columbium in Im-3m, no. 229 | PBEsol | volume 17.5 Å³ per atom [experiment: volume = 18.56 Å³/atom (diffraction)]
CaCu5-type Cu5Y in P6/mmm, no. 191 | r2SCAN | volume 14.6 Å³ per atom [experiment: volume = 14.81 Å³/atom (diffraction)]
O3-sodium cobalt oxide, biaxially strained by -0.5% in the (0001) plane | PBEsol | volume 9.3 Å³ per atom
Zn2MgSe3 in I-4m2, no. 119 | PBE+D4 | volume 24.1 Å³ per atom
TiRh3 in Pm-3m | PBE | volume 14.2 Å³ per atom [experiment: volume = 13.96 Å³/atom (diffraction)]
B1 scandium(III) nitride, under 3 GPa pressure | PBEsol | volume 11.0 Å³ per atom [experiment: ScN (Fm-3m) at ambient pressure: volume = 11.39 Å³/atom (diffraction)]
ordered W0.875Mo0.125 in Pm-3, no. 200 | PBEsol | volume 15.9 Å³ per atom
zincblende gallium(III) antimonide in F-43m, no. 216 | PBE | volume 30.0 Å³ per atom
D022 TiAl3 in I4/mmm | LDA | volume 15.0 Å³ per atom
GaBAs2 in P-4m2, no. 115, ε_[110] = -1.2%, uniaxial | LDA | volume 17.4 Å³ per atom
fcc elemental rhodium, under 5 GPa pressure | MEAM (force field) | volume 13.5 Å³ per atom [experiment: Rh (Fm-3m) at ambient pressure: volume = 13.75 Å³/atom (diffraction)]
CaPd2P2 in I4/mmm | MACE-MPA-0 (machine-learned potential) | volume 17.0 Å³ per atom